Calculations on α-Sr2VO4 (space group I4/mmm) (+1.5% biaxial strain in the (001) plane, other dimensions held) with HSE06 yield a maximum site-projected spin moment of 1.036 μ_B.
With MGGAC, we obtain for MgCu2-type YNi2 a density of states N(E) averaged over approximately E_F ± 0.2 eV of 0.458 states/eV per atom.
With LDA, we obtain for monoclinic TiMoTaC3 (space group C2/m) (remark: doubtful: it includes the strain energy of another functional's geometry) a relative energy vs. Imm2 ordering of 3.343 meV per atom.
Calculations on cubic CsNa2As (space group Fm-3m) with MACE-MPA-0 (machine-learned potential) yield an incompressibility of 21 GPa.
Calculations on Al5SiTe4 (space group I4/m) with PET-OMat-S (machine-learned potential) yield a softest optical mode frequency at q = 0 (negative if unstable) of 47.12 1/cm.
With GGA-PBEsol, we obtain for monoclinic Cs2BaCd2Te4 (space group C2/m) a V/N of 40.1 Å³/atom.
With GGA-PBEsol, we obtain for Gd2AgZn (space group P4/mmm) (+2% biaxial strain in the (001) plane) a net magnetic moment μ of 3.65 Bohr magnetons per atom.
Calculations on rhombohedral InSbSeTe2 (space group R3m) with PET-OMAD-S+D3(BJ) (machine-learned potential) yield a softest optical mode frequency at q = 0 (negative if unstable) of 50.76 1/cm.
With HSE06, we obtain for tetragonal NaBrF (space group I4/mmm) a calculated E_g (direct) of 2.485 eV and a direction-averaged hole mass m_h (harmonic mean) of 1.152 mₑ.
Calculations on tetragonal Sn4Ta4TeSe3 (space group I4mm) with r2SCAN+D3(BJ) yield a density of states N(E) averaged over approximately E_F ± 0.4 eV of 0.398 states/eV per atom.
With r²SCAN, we obtain for orthorhombic NbRu4Al3 (space group Cmmm) (-1.6% biaxial strain in the (100) plane) a density of states N(E) averaged over approximately E_F ± 0.2 eV of 0.400 states/eV per atom, a strain energy of 10.31 meV per atom and an average of the two in-plane principal stresses (tension taken as positive) of -7.574 GPa.
With r²SCAN, we obtain for tetragonal calcium molybdate (CaMoO4) (space group I41/a) (at 16 GPa) a conduction-band effective mass of 3.48 mₑ.
With AM05, we obtain for orthorhombic BaCaAl4Se4Te4 (space group C222) (+1.5% uniaxial strain along [010]) a calculated E_g (direct) of 2.664 eV.
Calculations on tetragonal In4B2Sb3As3 (space group P-4m2) with GGA-PBEsol yield an elastic tensor component C33 of 89.03 GPa, an elastic tensor component C44 of 30.77 GPa, a ν_H of 0.324, a Vickers hardness (empirical model) of 3.685 GPa, a polycrystalline longitudinal elastic wave velocity v_l of 4.007 km s⁻¹ and an aggregate shear-wave velocity V_S of 2.044 km s⁻¹.
Calculations on cubic NpAl3 (space group Pm-3m) (+4.5% uniaxial strain along [110]) with SCAN+rVV10 (remark: not the ground state) yield a density of states N(E) averaged over approximately E_F ± 0.2 eV of 2.152 states/eV per atom, an average band velocity magnitude at E_F of 1.214 10⁵ m/s, a spin polarization ratio near the Fermi energy of 77.50 %, a maximum site-projected spin moment of 3.836 μ_B, a strain energy of 17.43 meV per atom and an applied uniaxial stress (σ > 0 for tension) of 6.310 GPa. In experiments on unstrained NpAl3 (Pm-3m), the ordered moment is 1.3 μB (polycrystal, for Np, neutron diffraction and 237Np Mössbauer spectroscopy).
Calculations on Ag4Ge2S4TeSe (space group Cm) (+2% biaxial strain in the (001) plane, other dimensions held) with HSE06 yield a calculated E_g (direct) of 1.384 eV.
With HSE06, we obtain for Ru4PtGa5 (space group P4/mmm) an incompressibility of 222 GPa.
With GGA-PBEsol, we obtain for monoclinic Ru4AgRh3Co6 (space group Pm) a theoretical density of 11.05 g/cm³, an average distance from each atom to its closest neighbor of 2.519 Å, a lattice parameter a of 4.560 Å, a b lattice parameter of 2.631 Å, a c-axis lattice parameter of 14.80 Å and a lattice parameter β (conventional cell) of 95.92 degrees.
With GGA-PBEsol, we obtain for orthorhombic MgZrPt4Ga2 (space group Amm2) a V/N of 16.2 Å³/atom.
Calculations on trigonal Ag2SrO2 (space group P-3m1) (on the lattice of Na2SrO2) with r²SCAN yield a density of states N(E) averaged over approximately E_F ± 0.2 eV of 0.270 states/eV per atom, a shear modulus (VRH average) of 36.58 GPa, a VRH Young's modulus of 99.89 GPa, an elastic tensor component C11 of 169.8 GPa, an elastic tensor component C12 of 91.07 GPa and an elastic tensor component C13 of 112.8 GPa.
With r²SCAN, we obtain for monoclinic Pb2HgSe2Te (space group Cm) a calculated E_g (direct) of 1.153 eV.
With r2SCAN+D3(BJ), we obtain for SbAsTe3 (space group C2/m) a shear modulus (VRH average) of 19.93 GPa, a VRH Young's modulus of 49.14 GPa and a ν_H of 0.233.
With SevenNet-l3i5 (machine-learned potential), we obtain for L12 Ni3Ge (space group Pm-3m) a V/N of 11.3 Å³/atom.
Calculations on monoclinic NbVTi4Si2C8 (space group Pm) with HSE06 yield a density of states N(E) averaged over approximately E_F ± 0.4 eV of 0.214 states/eV per atom.
With HSE06+D3, we obtain for C4H8CuN2O4 (space group P21/c) a shortest N–X distance (X in the first shell) of 1.018 Å and a maximum first-shell N–neighbour separation r_max of 1.021 Å.
With GGA-PBEsol, we obtain for rhombohedral lanthanum yttrium oxide (LaYO3) (space group R-3) (-1.5% biaxial strain in the (11-20) plane) a V/N of 15.4 Å³/atom.
Calculations on rhombohedral Mg2Zn3S4Te (space group R3m) with TASK yield a conduction-band effective mass of 0.27 mₑ.
Calculations on orthorhombic PtAu2Fe4 (space group Cmmm) with r²SCAN yield a density of states N(E) averaged over approximately E_F ± 0.2 eV of 0.677 states/eV per atom, a spin polarization ratio near the Fermi energy of -62.92 % and a maximum site-projected spin moment of 2.924 μ_B.
With r²SCAN, we obtain for V2GaC (space group P63/mmc) (-1% uniaxial strain along [1-100]) a V/N of 11.7 Å³/atom.
Calculations on cubic LiCu3ZrTe4 (space group P-43m) (+2.4% shear strain between [001] and [110]) with AM05 yield a calculated E_g (direct) of 1.798 eV.
Calculations on Cd2Pb2SeTe3 (space group Fmm2) with HSE06 yield a calculated band gap of 1.18 eV.
With GGA-PBEsol, we obtain for Cu2Ni (space group Cmcm) a θ_D from the mean sound velocity of 419.6 K.